compound; space group; system; functional; remark; result; experiment
SrMn2Sb2; P-3m1, no. 164; -; hybrid DFT (HSE06); "not the ground state; doubtful: it relaxed to a cell whose proportions differ from the given one's by over 8%"; volume per atom 29.6 A^3/atom; -
TaNb4; P-1; -; BEEF-vdW; -; DOS near E_F (about ±0.4 eV) 1.452 states/eV per atom; -
MgZnCdO3; P1, no. 1; -; MVS; -; hole eff. mass (directional harmonic avg.) 0.946 m_e; -
CuAu; P-3m1, no. 164; -; DFT-PBEsol; -; intrinsic resistivity at 300 K 3.9 μΩ·cm; CuAu (Fm-3m): resistivity = 14 μΩ cm (atomically disordered)
BaWAs3; C2/m, no. 12; pressurized to 1.5 GPa; r2SCAN+SOC; -; DOS near E_F (about ±0.2 eV) 0.350 states/eV per atom; -
B19 MoIr; -; -1% (001) biaxial strain; DFT (r2SCAN); -; "DOS near E_F (about ±0.2 eV) 0.663 states/eV per atom; average electron speed at the Fermi level 5.831 10⁵ m/s; E_strain 6.609 meV/atom; mean in-plane stress σ_∥ (positive = tensile) -7.419 GPa"; -
Nb3Au2; I4/mmm; -1.5% uniaxial strain along [100]; DFT (r2SCAN); -; volume per atom 17.6 A^3/atom; unstrained Nb3Au2 (I4/mmm): volume = 17.34 Å³/atom (diffraction)
Rb2ZrClI3Br2; Cm, no. 8; +3% axial strain along [001] at fixed cross-section; HISS; -; "computed E_g^dir 3.432 eV; E_strain 1.557 meV/atom; uniaxial stress (+ tensile, − compressive) 0.393 GPa"; -
Rh2ZnIn; P4/mmm, no. 123; +1% (110) biaxial strain; mBEEF; -; "DOS near E_F (about ±0.2 eV) 0.309 states/eV per atom; average electron speed at the Fermi level 6.656 10⁵ m/s; E_strain 3.376 meV/atom; mean in-plane stress σ_∥ (positive = tensile) 3.584 GPa"; -
BaSr5O2S4; Cm, no. 8; -; GW (G0W0 from r2SCAN); -; computed band gap E_g 3.98 eV; -
NbWSe4; Cm, no. 8; -; rev-vdW-DF2; -; DOS near E_F (about ±0.2 eV) 0.431 states/eV per atom; -
B5P3Sb2; R3m, no. 160; +1% (0001) biaxial strain; DFT-PBEsol; -; "E_strain 2.907 meV/atom; mean in-plane stress σ_∥ (positive = tensile) 3.275 GPa"; -
BCl3; P63/m; at 4 GPa; vdW-DF3-opt2; -; lowest optical-branch frequency at the BZ center (negative for an imaginary mode) 76.16 cm^-1; -
Hf2RhGa; P4/mmm, no. 123; -; PET-OMAD-S (machine-learned potential); -; volume per atom 17.4 A^3/atom; -
Pt3S2O2Te2; Cm; -; DFT (r2SCAN); -; "shear sound speed (polycrystalline) 1.854 km/s; θ_D^el 233.5 K"; -
Li2CuNi5; I4/mmm; -; hybrid DFT (HSE06); -; net magnetization 0.51 Bohr magnetons per atom; -
CaAuZn2Si; I4mm, no. 107; uniaxial strain ∥ [100]: -3.6%; HISS; -; "DOS near E_F (about ±0.2 eV) 0.279 states/eV per atom; E_strain 9.227 meV/atom; uniaxial stress (+ tensile, − compressive) -4.106 GPa"; -
Rb2AgRhH6; P-3m1, no. 164; -4.5% (0001) biaxial strain; DFT (LDA); -; volume per atom 13.8 A^3/atom; -
NbRhPtCu; I-4m2, no. 119; -; DFT (LDA); -; volume per atom 14.1 A^3/atom; -
MgRuIrSn; F-43m, no. 216; -; TM; -; ΔE_f -0.35 eV atom⁻¹; -
In2Ga3P3As2; R3m, no. 160; +1.5% (11-20) biaxial strain, out-of-plane dimension fixed; DFT-PBEsol; -; lowest optical-branch frequency at the BZ center (negative for an imaginary mode) 38.28 cm^-1; -
NbN; Cm; on the lattice of WN; DFT (r2SCAN); -; intrinsic resistivity at 300 K 39.3 μΩ·cm; unstrained NbN (phase not stated): resistivity = 58 μΩ cm
AgCaAsO4; I-4, no. 82; -; MACE-MPA-0 (machine-learned potential); without LO-TO splitting; ω_max(Γ) 782 cm^-1; -
Li2AuI; Fm-3m, no. 225; -; SCAN+rVV10; -; volume per atom 21.3 A^3/atom; -
LaPt2In2B; P4/mmm, no. 123; -; PET-OMat-S (machine-learned potential); without LO-TO splitting; ω_max(Γ) 337 cm^-1; -
MgTe2; Pnnm, no. 58; -; DFT (LDA); -; volume per atom 28.8 A^3/atom; MgTe2 (Pa-3): volume = 28.89 Å³/atom (diffraction)
Mg2Zn3Te5; I-4m2, no. 119; uniaxial strain ∥ [110]: +0.75%; DFT (r2SCAN); -; volume per atom 30.7 A^3/atom; -
InGa2NSb2; Cm, no. 8; -; LAK; doubtful: it includes the strain energy of another functional's geometry; ΔE_f -0.03 eV atom⁻¹; -
SrO2; Cmcm, no. 63; -1% (001) biaxial strain; DFT (r2SCAN); without LO-TO splitting; ω_max(Γ) 900 cm^-1; unstrained SrO2 (I4/mmm): highest zone-centre phonon = 865 cm⁻¹ (powder, Raman)
ZnSiN2; R-3m, no. 166; pressurized to 8 GPa; DFT-PBEsol; -; "lattice parameter a 2.794 Å; c-axis length 14.74 Å; theoretical density 6.072 g/cm^3; avg. NN distance r_NN 1.968 Å; shortest N nearest-neighbour distance 1.901 Å; largest N–ligand distance in the first coordination shell 1.901 Å"; -
Ba2RhCu2; R-3m, no. 166; -; DFT (r2SCAN); -; ρλ along the c-axis 18.93 10⁻¹⁶ Ω m²; -
ZrTe2; R-3m, no. 166; pressurized to 1.5 GPa; HSEsol; -; computed band gap E_g 0.00 eV; -